Crystal & Space group & System & lab value & Method & Remark & Calculated energy band gap [eV] \\
\hline
Ag2CuSn & P21/m & (010) surface, 9.3 Å film & - & PBE & - & 0.00 \\
(010) calcium difluoride surface & Pmc2$_1$ & 12.5 Å film & bulk CaF2 (Fm-3m): band gap = 11.6 eV & HSE06@PBE & - & 8.02 \\
MgCd4S4Te & I-4m2 & (100) surface, 8.6 Å film & - & LAK & - & 1.55 \\
TiNbN$_2$ & P4/mmm & - & - & LDA (VWN) & - & 0.00 \\
ThNi2B2C & Fmmm & - & ThNi2B2C (LuNi2B2C type, I4/mmm): band gap = 0 eV (a metal, no gap) & AM05 & - & 0.00 \\
wurtzite InAs & P63mc & (11-20) surface, 6.4 Å film & InAs (wurtzite, P63mc): band gap = 0.48 eV (nanostructure, 10 K, polarized photocurrent spectroscopy) & HSEsol & doubtful: the step to a band edge, which was taken from another method's bands, may not hold here & 1.62 \\
Bi$_3$SbTe$_6$ & Pm & nanosheet, 1 layer & - & HSE06@PBE & - & 1.30 \\
(110) Li$_2$IrGa surface & F$\bar{4}$3m & 4.2 Å film & - & r2SCAN & - & 0.00 \\